Formula & Symmetry & System & measured & Functional & Result \\
\hline
TiMoAlC & P-3m1 & +1% biaxial strain in the (0001) plane & - & PBEsol & volume 13 Å³ per atom \\
monoclinic PtNbS$_{4}$ & C2/m & - & - & PBE+D3(BJ) & shortest distance from Nb to its first shell of neighbours 2.452 Å; longest distance from Nb to its first shell of neighbours 2.475 Å \\
In2S3 & R-3c & +2.4% biaxial strain in the (0001) plane & unstrained In2S3 (R-3c): volume 21.83 Å³/atom (diffraction) & MACE-MPA-0 (machine-learned potential) & volume 23 Å³ per atom \\
Mg2PBr & R3m & - & - & PBE & mean electron effective mass 0.19 electron masses \\
tetragonal La$_{2}$Sb & I4/mmm & - & volume 32.32 Å³/atom (diffraction) & PET-OMAD-S (machine-learned potential) & volume 32 Å³ per atom \\
monoclinic SnHfS$_{2}$Se$_{2}$ & P2/m & biaxial ε$_{∥}$ = +1.5%, (100) plane & - & PET-OMat-S+D3(BJ) (machine-learned potential) & lowest optical phonon at the zone centre (negative if imaginary) 44.45 cm⁻¹ \\
tetragonal Pb$_{3}$SnO$_{4}$ & I4mm & biaxial ε$_{∥}$ = -2.4%, (001) plane & - & GW (G0W0 from PBE) & calculated smallest direct gap 2.204 eV \\
rhombohedral Pt$_{9}$LaMg$_{2}$ & R-3m & - & - & PBEsol & density 15.31 g/cm³; mean distance to the nearest neighbour 2.728 Å; lattice constant a 5.305 Å; lattice constant c 25.95 Å; mean distance from the Pt site to its first shell of neighbours 2.667 Å \\